{"compound": "brucite H2MgO2", "space_group": "P-3m1", "method": "PBEsol, harmonic, on the crystal relaxed again in that", "ω_max(Γ) with LO-TO splitting [1/cm]": 3701}
{"compound": "BeTe", "space_group": "F-43m", "measured": "band gap = 2.8 eV (zinc blende, 300 K, indirect, optical reflection)", "method": "HSE06, corrected for spin-orbit coupling", "theoretical band-gap energy [eV]": 2.4}
{"compound": "NbSe3", "space_group": "P21/m", "measured": "volume = 21.24 Å³/atom (diffraction)", "method": "LAK", "cell volume per atom [Å3/atom]": 24}
{"compound": "Li2MoO6Te", "space_group": "P21/c", "measured": "volume = 12.17 Å³/atom (293 K, diffraction)", "method": "revPBE", "cell volume per atom [Å3/atom]": 13}
{"compound": "orthorhombic AlGdO3", "method": "GGA-PBEsol", "remark": "of the electrons alone, at long wavelengths", "birefringence": 0.0345}
{"compound": "rock salt NV", "measured": "shear modulus = 159 GPa (isotropic average), Young's modulus = 357 GPa (NaCl type); NV (Fm-3m): Poisson's ratio = 0.256 (film, VRH average of measured elastic constants)", "method": "B3LYP", "shear modulus of a randomly oriented polycrystal [GPa]": 179, "isotropic Young's modulus [GPa]": 434, "ν (polycrystalline)": 0.209}
{"compound": "C2CeNi", "space_group": "Amm2", "method": "r2SCAN meta-GGA", "shear modulus of a randomly oriented polycrystal [GPa]": 85.6, "isotropic Young's modulus [GPa]": 213, "ν (polycrystalline)": 0.247, "C11 [GPa]": 194, "C12 [GPa]": 66.0, "C13 [GPa]": 77.7}
{"compound": "Bi4Ge3O12", "space_group": "I-43d", "measured": "band gap = 4.1 eV (eulytite, 298 K, approximate)", "method": "r²SCAN+D3", "theoretical band-gap energy [eV]": 4.2}
{"compound": "Cr23C6", "space_group": "Fm-3m", "method": "SCAN", "magnetization M [Bohr magnetons per atom]": 0.1}
{"compound": "gray As", "space_group": "R-3m", "measured": "bulk modulus = 63.1 GPa (298 K)", "method": "rev-vdW-DF2", "incompressibility [GPa]": 46}
{"compound": "CuDyGe", "space_group": "P63mc", "method": "revTPSS", "cell volume per atom [Å3/atom]": 18}
{"compound": "D022 Pt3V", "measured": "formation enthalpy = -110 kJ/mol, or -0.284 eV/atom (direct synthesis calorimetry at 1473 K)", "method": "AM05", "enthalpy of formation [eV/atom]": -0.5}
{"compound": "AsCNb2 MAX phase", "space_group": "P63/mmc", "method": "revPBE", "remark": "without LO-TO splitting", "top zone-centre optical mode [1/cm]": 592}
{"compound": "CaCuO7P2", "space_group": "P21/c", "method": "GGA-PBE", "remark": "in its own antiferromagnetic order", "magnetization M [Bohr magnetons per atom]": 0.0}
{"compound": "Ba2GaSe4", "space_group": "P21/c", "method": "LAK", "cell volume per atom [Å3/atom]": 32}
{"compound": "Eu", "space_group": "Im-3m", "measured": "Eu (bcc, Im-3m): bulk modulus = 8.3 GPa (300 K)", "method": "AM05", "incompressibility [GPa]": 16}
{"compound": "L21 GaHfNi2", "method": "HSE06, corrected for spin-orbit coupling", "enthalpy of formation [eV/atom]": -0.6}
{"compound": "monazite-type O4SeSr", "system": "at the r2SCAN geometry", "method": "r²SCAN with independent particles and HSE06's gap, where absorption reaches 1 per μm", "theoretical E_g^opt [eV]": 6.68}
{"compound": "hcp CrH", "measured": "formation enthalpy = -6 kJ/mol, or -0.031 eV/atom (298 to 423 K)", "method": "PBE0", "enthalpy of formation [eV/atom]": 0.0}
{"compound": "B6Ce", "space_group": "Pm-3m", "measured": "formation enthalpy = -81 kcal/mol, or -0.502 eV/atom (298 K)", "method": "HSE06+D3", "enthalpy of formation [eV/atom]": -0.6}
{"compound": "infinite-layer LaNiO2", "method": "r2SCAN meta-GGA", "μ_spin(Ni) [Bohr magnetons]": 0.97}
{"compound": "wolframite NiO4W", "measured": "a = 4.599, c = 4.907 Å (monoclinic wolframite, diffraction, on the paper's own axes)", "method": "PBE0", "unit-cell parameter a [Å]": 4.611, "b [Å]": 5.673, "lattice constant c [Å]": 4.901, "interaxial angle β [deg]": 89.97}
{"compound": "BrCsI2Pb", "space_group": "Pnma", "measured": "BrCsI2Pb (P21/m): volume = 48.16 Å³/atom (295 K, diffraction)", "method": "r2SCAN meta-GGA", "cell volume per atom [Å3/atom]": 46}
{"compound": "antifluorite Mg2Pb", "measured": "volume = 26.38 Å³/atom (293 K, diffraction)", "method": "LAK", "cell volume per atom [Å3/atom]": 28}